1. Ta$_2$TeO$_8$ (space group #14): HSE06 volume per atom 11.9 Å^3/atom
2. KNaLiAs (space group R3m): r2SCAN bulk modulus B$_0$ 15 GPa
3. Tc$_4$C (space group #166), (10$\bar{1}$7) surface plane: r2SCAN γ$_{surf}$ 2.61 J/m²
4. Hg$_3$As$_4$O$_8$ (space group #14): r2SCAN+rVV10 G 17 GPa, Young's modulus of elasticity 44 GPa
5. (BF3)(SOF2)(CF4)2 (space group P1), (10-1) surface: r2SCAN+D4 γ$_{surf}$ 0.07 J/m²
6. MgZrSe$_2$ (space group #194): HSE06 E$_f$ -1.41 eV atom⁻¹
7. CrWO4 (space group C2/m), temperature: 300: r2SCAN Γ$_{4ph}$/Γ$_{total}$ of heat-carrying phonons at 300 K (r2SCAN, BTE) 2.5 %, r2SCAN BTE mean free path Λ$_{50}$ at 50% thermal conductivity accumulation at 300 K 82.3 nm
8. SrCdO2 (space group Pnma): r2SCAN G 50 GPa, Young's modulus of elasticity 129 GPa
9. DyMnB$_4$ (space group #55): r2SCAN volume per atom 9.7 Å^3/atom
10. Nd3Sc2Ge3 (space group P63/mcm): PBEsol bulk modulus B$_0$ 68 GPa
11. Ti2N2F (space group C2/c): r2SCAN calculated energy band gap 0.00 eV
12. Ba$_2$LaNbO$_6$ (space group #14): r2SCAN volume per atom 16.2 Å^3/atom [lab value: Ba2LaNbO6 (C2/m): volume 15.61 Å³/atom (300 K, diffraction)]
13. ZrSeS2 (space group P21/m): r2SCAN+rVV10 bulk modulus B$_0$ 42 GPa
14. Hg$_2$CdZnS$_4$ (space group #121), temperature: 300, mass of: S, mass: 79.0: Boltzmann equation in r2SCAN+rVV10, with S's mass set to 79 κ$_l$,avg (300 K, BTE, r2SCAN, mass of one element modified) 0.93 W m⁻¹ K⁻¹, largest principal value of the r2SCAN BTE lattice thermal conductivity tensor at 300 K with the mass of one element artificially altered 1.08 W m⁻¹ K⁻¹, r2SCAN BTE phonon thermal conductivity κ$_{ph}$ in the direction of poorest heat conduction at 300 K, with one element assigned a different mass 0.64 W m⁻¹ K⁻¹, lattice thermal conductivity anisotropy κ$_{max}$/κ$_{min}$ at 300 K with one element's mass changed (BTE, r2SCAN) 1.67, isotopically pure average lattice thermal conductivity at 300 K (r2SCAN, BTE, one element's mass changed) 0.94 W m⁻¹ K⁻¹, average phonon linewidth-to-frequency ratio at 300 K from the r2SCAN Boltzmann transport equation with the mass of one element modified 5.32 %
15. ZrCdTl$_6$ (space group #123), (1 1 3) surface plane: r2SCAN (remark: perhaps lowered by a distortion) γ$_{surf}$ 0.42 J/m²
16. MgBe5N4 (space group P2/m): HSE06 calculated direct band gap 4.80 eV, mass density 2.92 g/cm3
17. rutile ZnF2 (space group P42/mnm): r2SCAN E$_f$ -2.59 eV atom⁻¹ [lab value: formation enthalpy -764.4 kJ/mol (298 K, fluorine bomb calorimetry)]
18. RhPTe (space group P213), temperature: 600, doping: 21: r2SCAN's bands with HSE06's correction to the gap (with spin-orbit coupling) calculated bandgap including spin-orbit coupling (negative if the bands overlap) 1.17 eV
19. UTe7O24 (space group R-3): r2SCAN bulk modulus B$_0$ 96 GPa
20. Al$_2$SiSe (space group #122): HSE06 calculated direct band gap 1.97 eV, mass density 2.85 g/cm3, E$_{hull}$ (compound itself excluded from the hull) 68 meV atom⁻¹
21. elemental gallium (space group #136): r2SCAN, from the optical spectrum Drude plasma frequency 8.21 eV
22. Zr$_5$Al$_3$ (space group #140): r2SCAN mass density 5.38 g/cm3, E$_{hull}$ (compound itself excluded from the hull) 23 meV atom⁻¹, crystal binding energy relative to isolated atoms 5.33 eV atom⁻¹, total density of states (TDOS) at E$_F$ 0.64 per eV per atom [lab value: Zr5Al3 (phase not stated): density 5.392 g/cm³ (X-ray density)]
23. PtGa$_2$Te$_4$ (space group #87): HSE06+D3 calculated direct band gap 1.38 eV, calculated band gap in the presence of spin-orbit coupling 0.91 eV, mass density 7.48 g/cm3, E$_{hull}$ (compound itself excluded from the hull) 89 meV atom⁻¹
24. Mg4Ti5N9 (space group C2/m): r2SCAN bulk modulus B$_0$ 228 GPa
25. SrPb(BO$_3$)$_2$ (space group #148): r2SCAN volume per atom 12.7 Å^3/atom
26. SrIn$_4$O$_6$ (space group #63): r2SCAN mass density 6.75 g/cm3, E$_{hull}$ (compound itself excluded from the hull) 262 meV atom⁻¹, crystal binding energy relative to isolated atoms 4.31 eV atom⁻¹, total density of states (TDOS) at E$_F$ 0.20 per eV per atom
27. MgB2Se4 (space group I-4): r2SCAN+rVV10 bulk modulus B$_0$ 63 GPa
28. hafnium(IV) silicate (space group #141), temperature: 300: HSE06 lattice part of the thermal conductivity parallel to c at 300 K (Boltzmann transport theory, HSE06 hybrid DFT) 22.13 W m⁻¹ K⁻¹ [lab value: thermal conductivity 11 W/(m K) (polycrystal, 295 K)]
29. beta-MgMoO4 (space group C2/m): r2SCAN bulk modulus B$_0$ 94 GPa
30. GaAlP$_2$ (space group #115): r2SCAN bulk modulus B$_0$ 89 GPa
31. Ag$_3$PTe$_4$ (space group #31): r2SCAN+rVV10 G 12 GPa, Young's modulus of elasticity 33 GPa
32. CrTiNbO6 (space group P312), wavelength: 193: HSE06 refractive index n at 193 nm from the HSE06 band structure 2.18, Δn at 193 nm (HSE06 bands) 0.020